Simulation summary

Hf2MoRu3Si3 (hafnium molybdenum ruthenium silicide) in #38 / DFT (PBE) / density of states within about 0.2 eV of the Fermi level 0.590 states/eV per atom
KCaF3 in Pm-3m / DFT (PBE) / volume 18.0 Å³ per atom
ZrTi2SnS8 (zirconium titanium tin sulfide) in #12, +3% uniaxial strain along [100], other dimensions held / PBE+D3(BJ) / mean distance to the nearest neighbour 2.492 Å / shortest distance from Zr to its first shell of neighbours 2.534 Å / longest distance from Zr to its first shell of neighbours 2.573 Å
Mg2Pb in Fm-3m / PBE+D3 / volume 26.7 Å³ per atom [measured: volume = 26.38 Å³/atom (293 K, diffraction)]
AlGa3N2P2 in #156, +2.4% biaxial strain in the (0001) plane / DFT (PBEsol) / density of states at the Fermi level 0.092 states/eV per atom / energy relative to the unstrained cell 11.61 meV/atom / mean in-plane stress, positive in tension 4.829 GPa
LuGa2AlS6 (lutetium gallium aluminum sulfide) in #146 / PET-MAD-S 1.6 (machine-learned potential) (remark: without LO-TO splitting) / highest zone-center phonon frequency 367 cm⁻¹
Bi2RuFeO6 (bismuth ruthenium iron oxide) in #146 / DFT (PBEsol) / lattice constant a 5.618 Å / lattice constant c 13.29 Å / density 9.199 g/cm³ / mean distance to the nearest neighbour 2.069 Å / shortest distance from Bi to its first shell of neighbours 2.342 Å / longest distance from Bi to its first shell of neighbours 2.420 Å
S in #154, +1.5% biaxial strain in the (0001) plane / HSE06@PBE / calculated smallest direct gap 3.189 eV
Sr2TiSnO6 (strontium titanium tin oxide) in #99, +2.25% biaxial strain in the (001) plane / DFT (PBE) / calculated band gap 2.92 eV
baddeleyite (ZrO2) / PET-OMat-S (machine-learned potential) / volume 12.0 Å³ per atom [measured: volume = 11.88 Å³/atom (diffraction)]
ZrSiC2 in #160 / SevenNet-l3i5 (machine-learned potential) (remark: without LO-TO splitting) / highest zone-center phonon frequency 735 cm⁻¹
Ag-Au-Sn compound AgAuSn8 in #21 / DFT (LDA) / density 8.596 g/cm³ / mean distance to the nearest neighbour 2.837 Å / lattice constant a 6.429 Å / lattice constant b 11.64 Å / lattice constant c 6.475 Å / mean distance from the Ag site to its 8 nearest neighbours 2.851 Å
NbSe2F in #123 / DFT (PBE) (remark: doubtful: it includes the strain energy of another functional's geometry) / formation energy -1.15 eV per atom
InGa3Sb3As in #156 / DFT (PBEsol) / volume 28.5 Å³ per atom
ordered Ge0.625Si0.375 in #8, +2% biaxial strain in the (001) plane / GFN1-xTB (tight binding) / volume 24.0 Å³ per atom
MgSc2N2F2 in #216 / PW91 (remark: doubtful: it includes the strain energy of another functional's geometry) / formation energy -2.52 eV per atom
Sr2Pd4As2SbP in #99, +2.4% biaxial strain in the (100) plane / DFT (r2SCAN) / volume 20.9 Å³ per atom
ordered Sc0.6In0.4N in #139 / RPBE / calculated band gap 0.51 eV
Nb3W4Mo in Cmm2, -1% biaxial strain in the (001) plane / DFT (PBE) / volume 16.6 Å³ per atom
ordered Cd0.4Zn0.6O in #119 / DFT (r2SCAN) (remark: doubtful: it includes the strain energy of another functional's geometry) / formation energy -1.44 eV per atom
BaNiO3-type BaZrSe3, at 1 GPa / DFT (PBE) / lowest optical phonon at the zone centre (negative if imaginary) -47.71 cm⁻¹
BaNiSTe in #25 / DFT (PBEsol) / volume 24.7 Å³ per atom
tetragonal BaTiO3 in P4mm / hybrid DFT (HSE06) / calculated smallest direct gap 3.577 eV [measured: smallest direct gap = 3.05 eV (tetragonal, single crystal, 298 K, from k^2 extrapolation, optical absorption edge)]
InB2N2P in #8 / rVV10 / mean distance from the In site to its 2 nearest neighbours 2.142 Å
KMgLaH6 in P3m1 / DFT (r2SCAN) / hole mass (harmonic mean over directions) 1.111 m_e
AsNbO4 in #2 / DFT (LDA) / calculated band gap 2.18 eV
ordered Si0.5Sn0.5 in #225 / DFT (PBE) / formation energy 0.35 eV per atom
c-BAs / SCAN / calculated band gap 1.41 eV [measured: band gap = 1.8 eV (approximate value)]
L12 NbRu3, at 10 GPa / MACE-MPA-0 (machine-learned potential) / lowest optical phonon at the zone centre (negative if imaginary) 90.66 cm⁻¹
antiferroelectric orthorhombic PbHfO3, +0.5% uniaxial strain along [010] / DFT (PBE) / mean electron effective mass 0.34 electron masses
GaAlAs2 in Pmn21 / DFT (PBE) / volume 23.7 Å³ per atom
ordered NiSi0.125Ge0.875 in #6, +2.4% biaxial strain in the (001) plane, other dimensions held / SevenNet-0 (machine-learned potential) / energy relative to the unstrained cell 14.99 meV/atom / mean in-plane stress, positive in tension 7.075 GPa